Calculated properties

Task: estimate the HSE06@PBE result for BN in F-43m (at 2 GPa).
Answer: calculated band gap 5.87 eV
When BN (cubic, F-43m) at ambient pressure is measured, the band gap is 6.1 eV.

Task: estimate the HSE06 result for half-Heusler titanium cobalt antimonide.
Answer: calculated band gap 1.50 eV

Task: estimate the HSE06 result for B$_{3}$As$_{2}$Bi in P3m1, #156 (on the lattice of B3As2Sb).
Answer: calculated band gap 0.75 eV

Task: estimate the WC result for LiI in P63mc (+4.5% shear strain between [11-20] and [0001]) (remark: doubtful: the cells may differ in a second way, such as a distortion that only some of them made, so their differences needn't come from the stated change).
Answer: calculated band gap 4.20 eV
In the lab, LiI (P63mc) shows an optical gap of 6.12 eV (film, exciton spectrum).

Q: What does vdW-DF-cx give for rock-salt TaC in Fm-3m?
A: The calculated band gap is 0.00 eV.

Q: What does LDA give for rock-salt NaCl in Fm-3m?
A: The calculated band gap is 4.78 eV.
Experiment gives it a band gap of 9.1 eV.

Task: estimate the GW (G₀W₀@LDA) result for rock salt strontium sulfide in Fm$\bar{3}$m, #225.
Answer: calculated band gap 4.11 eV
In the lab, SrS (Fm-3m) shows a band gap of 4.1 eV.

Task: estimate the HSE06@PBE result for diamond (carbon) (+2% biaxial strain in the (001) plane, other dimensions held).
Answer: calculated band gap 4.63 eV
As measured, unstrained C (diamond, Fd-3m) has a band gap of 5.5 eV (300 K).